formula	space group	method	remark	volume per atom [Å3/atom]	experiment
LuCuC	P42/mmc	r2SCAN	-	14.8	-
MgRuGa	Amm2	PET-MAD-S 1.6 (machine-learned potential)	-	14.7	-
V4Cr3	Cm	r2SCAN+rVV10	-	12.2	-
Ti3Ta2Ru4Co	P4mm	PET-OMat-S (machine-learned potential)	-	14.9	-
Y2Sc2CSn2	I4/mmm	MACE-MPA-0 (machine-learned potential)	-	22.7	-
Ca3Mg2Ag	P4/mmm	r2SCAN+D3(BJ)	-	28.3	-
Cu2PdCo4Ni	P4/mmm	MACE-MPA-0 (machine-learned potential)	-	11.8	-
HfSn2S5Se	Cm	HSE06+D3	-	23.9	-
Cu3SbTe4	I-42m	r2SCAN	-	27.9	-
CoPtNi2Al4	P4mm	PBEsol	-	12.3	-
ZrSnS4	Cm	rev-vdW-DF2	-	23.1	-
Cd3Zn2SSe4	R3m	r2SCAN	-	25.6	-
Mn2Fe5Co	I4mm	r2SCAN	doubtful	12.3	-
Cd3Zn2Se3S2	Cm	HSE06	-	25.1	-
Mn2Fe	C2/m	SevenNet-0 (machine-learned potential)	-	10.7	-
Ba2AgSbO6	I4/m	PBEsol+D3(BJ)	-	14.3	-
Li2AgAsSeS3	Cm	HSE06	-	21.7	-
Hf3NbCo2	P4/mmm	r2SCAN	-	16.9	-
Au6Cu7	R-3m	r2SCAN	-	14.3	-
La2Ni3Si2	C2/m	PBEsol	-	17.3	La2Ni3Si2 (P21/c): volume = 18.65 Å³/atom (293 K, diffraction)
TaNb2W2Mo	Cmmm	r2SCAN	-	16.7	-
Pt5Cu	Cmmm	PBEsol	-	14.5	-
Sr2Ca3IrPd	P-1	PET-MAD-S 1.6 (machine-learned potential)	-	30.8	-
CsRbNa2Cu2P2	Pm	PBEsol	-	26.6	-